r²SCAN predicts that Al2Ga2Sb3Bi (space group Pmm2, no. 25) has a highest zone-center phonon frequency of the computed cell of 323.6 cm-1 and a formation energy referenced to the Pmm2 phases of Ga4Sb3Bi and Al4Sb3Bi of 4.541 meV/atom.

r²SCAN gives the (001) surface of pyrite PdSe2 (film thickness 6.3 Å) an EA of 5.2 eV. In the lab, PdSe2 (Pbca) shows an electron affinity of 4.35 eV (nanostructure, 10.5 nm thick nanosheet).

PBE+D3(BJ) predicts that In4Ga2Se5S (space group Cm, no. 8) has an electron effective mass m* of 0.09 m₀.

r²SCAN gives Al4GeO8 (space group C2/m, no. 12) an a-axis lattice constant of 11.71 angstrom, a unit cell dimension b of 2.913 angstrom, a unit-cell edge length c of 9.145 angstrom, a crystallographic density Dx of 3.990 g/cc, an avg. NN distance rNN of 1.794 angstrom and a conventional unit cell angle β of 124.6 deg. When Al4GeO8 (phase not stated) is measured, the density is 3.63 g/cm³.

PBE predicts that thortveitite (Sc2Si2O7) (space group C2/m) has an avg. distance from Sc to its 6 NNs of 2.139 angstrom.

PBEsol gives the (010) surface of Li3Al2GaO6 (space group C2/m) (12.8 Å film) a γ_surf of 2.1 J/m^2.

PBEsol gives B2 PdMn (space group Pm-3m, no. 221) an a-axis lattice constant of 3.069 angstrom, a crystallographic density Dx of 9.267 g/cc, an avg. NN distance rNN of 2.658 angstrom and an avg. distance from Pd to its 8 NNs of 2.658 angstrom. Experiment gives it a = 3.15 Å (diffraction).

r²SCAN+rVV10 gives a neutral vacancy on the Se sublattice (V_Se) in NbSnS3Se (space group P3m1, no. 156) (calculated in a cell of 24 atoms) a N(E) within ~0.4 eV of EF of 0.246 states/eV per atom.

LAK gives a neutral vacancy on the W sublattice (V_W) in Rb2WCl6 (space group Fm-3m, no. 225) (36-site supercell, all Δμ = 0 relative to the elemental phases) (remark: doubtful: it includes the strain energy of another functional's geometry) an E_f of 2.4 eV.

PBE gives the (11-20) surface of Zn2SSe (space group R3m) (4.0 Å film) a γ_surf of 0.3 J/m^2.

PBE+D3(BJ) predicts that CdHgZr2P3Cl3 (space group Cm, no. 8) (remark: doubtful: the cell and its end members may not have kept one structure) has a formation energy referenced to the C2/m phases of Cd2Zr2P3Cl3 and Hg2Zr2P3Cl3 of 1.095 meV/atom.

PBE predicts that the (010) surface of Na3Ag2F5 (space group Immm) (9.7 Å film) has an EA of 3.6 eV.

LDA gives a 2D sheet of TlGaSeTe (space group R3m, no. 160) (2-layer) (remark: doubtful) an ionisation energy of 4.2 eV.

MACE-MPA-0 (machine-learned potential) predicts that CuAlTi2O6 (space group R3) has an elastic tensor component C44 of 61.54 GPa, a Poisson's ratio (Voigt–Reuss–Hill average) of 0.325, a polycrystalline longitudinal elastic wave velocity vl of 7.905 km/s, an isotropic aggregate VS of 4.023 km/s and a Debye temperature from elastic wave velocities of 620.6 K.

PBE predicts that the (110) surface of TaNbW3 (space group I4mm, no. 107) (film thickness 4.6 Å) has an avg. NN distance rNN of 2.620 angstrom, a distance between the top and bottom atomic planes of the slab of 2.232 angstrom and a shortest interatomic distance d_min of 2.542 angstrom.

PBEsol predicts that a slab model of the (110) surface of Rh (thickness ≈ 8 Å, Ni substituted for the outermost Rh) has a N(E) within ~0.2 eV of EF of 1.694 states/eV per atom, a spin polarization around the Fermi energy of -10.39 % and a max. atomic spin moment ms of 0.716 μB.

PBE predicts that a neutral native Sc interstitial (Sc_i) in Ni3Sn-type Sc3In (calculated in a cell of 24 atoms) has a N(E) within ~0.4 eV of EF of 1.325 states/eV per atom.

r²SCAN gives the (100) surface of KH2N (space group P4_2/ncm, no. 138) (film thickness 7.4 Å) a calculated minimum direct band gap of 2.548 eV.

ADP (force field) predicts that TaCu (space group R-3m) (remark: doubtful: it relaxed to a cell whose proportions differ from the given one's by over 8%) has a cell volume per atom of 16 Å³ per atom.

PBEsol predicts that a substitutional Sb impurity at the S site (Sb_S) in a sheet of HfS2 (dopant: Sb, 12.5%) has a calculated energy separation between the highest filled and lowest empty states of 0.000 eV.

PET-OMat-S (machine-learned potential) gives a neutral Si vacancy (next to 1 Ge and 3 Si) in Ge2Si3 (space group Cm) (30-atom cell, Si-rich) an E_f of 2.6 eV.

LDA predicts that Fe4CoNi3 (space group Cmmm, no. 65) (remark: doubtful: it includes the strain energy of another functional's geometry) has an enthalpy of formation of 0.0 eV atom⁻¹.

LDA gives a substitutional Bi impurity at the Cd site (Bi_Cd) in zincblende CdTe (1 out of 16) a substitution energy of 2.2 eV.

PBEsol gives cubic CdS (space group F-43m, no. 216) a cell volume per atom of 25 Å³ per atom. Experiment gives it a volume of 24.81 Å³/atom (diffraction).